{"formula": "NbZrTiN3", "sg": "Fmm2, no. 42", "xc": "PET-MAD-S 1.6 (machine-learned potential)", "V/N [Å^3/atom]": 11.0}
{"formula": "actinium oxychloride", "sg": "P4/nmm, no. 129", "xc": "DFT-r2SCAN", "V/N [Å^3/atom]": 21.6, "expt.": "volume = 21.31 Å³/atom (diffraction)"}